First-principles data

We ran LDA on CrNiB₈ (C2/m, No. 12) and found that its volume is 7.3 Å³/atom.
We ran PET-OMat-S (machine-learned potential) on Sn₂Al (I4/mmm, No. 139) and found that its volume is 24.4 Å³/atom.
When Na₆CS (P6̄m2, No. 187) is calculated with PBE, the volume is 21.9 Å³/atom.
We ran PBEsol on Au (uniaxial strain ε = +0.8% along [001]) and found that its volume is 17.0 Å³/atom. Measurements on unstrained Au (Fm-3m) find a volume of 16.88 Å³/atom (293 K, diffraction).
We ran PBEsol on GeSiN2O (Cc) (-1% uniaxial strain along [010]) and found that its volume is 12.8 Å³/atom.
When Mo (I4/mmm) is calculated with r2SCAN, the volume is 16.0 Å³/atom. Experimentally, Mo (Im-3m) has a volume of 15.58 Å³/atom (diffraction).
We ran MACE-MPA-0 (machine-learned potential) on MgPb₂Se₂Te (Imm2, No. 44) ((010) in-plane biaxial strain of -1.5%) and found that its volume is 28.4 Å³/atom.
We ran PET-MAD-S 1.6 (machine-learned potential) on cubic perovskite CsPbF₃ (uniaxial strain ε = -0.75% along [001]) and found that its volume is 22.4 Å³/atom. As measured, unstrained CsPbF3 (Pm-3m) has a volume of 21.77 Å³/atom (diffraction).
We ran PBEsol on Ag₂InSn (P4/mmm, No. 123) and found that its volume is 20.4 Å³/atom.
When wurtzite SnC (P6₃mc, No. 186) is calculated with optB86b-vdW, the volume is 16.2 Å³/atom.
When Sc₂GaIn₃N₆ (Cm, No. 8) is calculated with optB88-vdW, the volume is 12.2 Å³/atom.
When NbRu2Al (Fm-3m) is calculated with optB88-vdW, the volume is 14.8 Å³/atom. Experimentally, it has a volume of 14.43 Å³/atom (diffraction).
We ran r2SCAN on Ca2ZnH6 (I4/mmm) and found that its volume is 10.0 Å³/atom.
We ran PBEsol on Ti₂AgCu (P4mm, No. 99) and found that its volume is 15.1 Å³/atom.
We ran PET-OMat-S (machine-learned potential) on Ba₂ZnS₃ (Pnma, No. 62) and found that its volume is 27.5 Å³/atom. Measurements on it find a volume of 26.74 Å³/atom (diffraction).
We ran SevenNet-0 (machine-learned potential) on BaSrZr₂Te₆ (P6̄m2, No. 187) and found that its volume is 33.8 Å³/atom.
When TaNb₃N₄ (Pmm2, No. 25) ((001) in-plane biaxial strain of -1%) is calculated with PBE, the volume is 10.6 Å³/atom.
When W2CoAl5 (P4/mmm) is calculated with MACE-MPA-0 (machine-learned potential), the volume is 14.2 Å³/atom.
We ran LDA on In₂YAlN₄ (Ama2, No. 40) and found that its volume is 14.3 Å³/atom.
When Sc₂Ag₅Al (R3̄m, No. 166) is calculated with PET-OMat-S (machine-learned potential), the volume is 18.3 Å³/atom.
We ran r2SCAN on Ti₂NbN₃ (C2/m, No. 12) (C2/m configuration, 44% heteroatomic pairs) and found that its volume is 9.9 Å³/atom.
We ran MACE-MPA-0 (machine-learned potential) on SnGe₂SiO₈ (Pmmm, No. 47) and found that its volume is 10.0 Å³/atom.
We ran PBE on Ba₃CaP₂O (P4/mmm, No. 123) and found that its volume is 34.4 Å³/atom.
When Cd4Mn2Se3Te3 (Pm) (-3.6% biaxial strain in the (001) plane) is calculated with PET-OMat-S+D3(BJ) (machine-learned potential), the volume is 29.0 Å³/atom.
When Hf3V2N5 (R-3m) (+2% biaxial strain in the (0001) plane) is calculated with PBEsol, the volume is 10.5 Å³/atom.
We ran PET-OMAD-S (machine-learned potential) on GeSi6C7 (R3m) (+0.5% uniaxial strain along [11-20]) and found that its volume is 10.6 Å³/atom.
We ran LDA on Al₂PAs (R3m, No. 160) and found that its volume is 21.1 Å³/atom.
When GaAl₆P₇ (Cm, No. 8) ((010) in-plane biaxial strain of -3%) is calculated with GFN1-xTB (tight binding), the volume is 20.8 Å³/atom.
We ran PET-OMAD-S (machine-learned potential) on GaAlBi₂ (P3m1, No. 156) and found that its volume is 31.8 Å³/atom.
When chalcopyrite CuGaS₂ is calculated with PBEsol, the volume is 18.6 Å³/atom. As measured, it has a volume of 18.75 Å³/atom (diffraction).
When Hg3Se2Te (P3m1) is calculated with PET-MAD-S 1.6 (machine-learned potential), the volume is 31.7 Å³/atom.
When Pb₃Ge₂ (R3̄m, No. 166) is calculated with rVV10, the volume is 28.3 Å³/atom.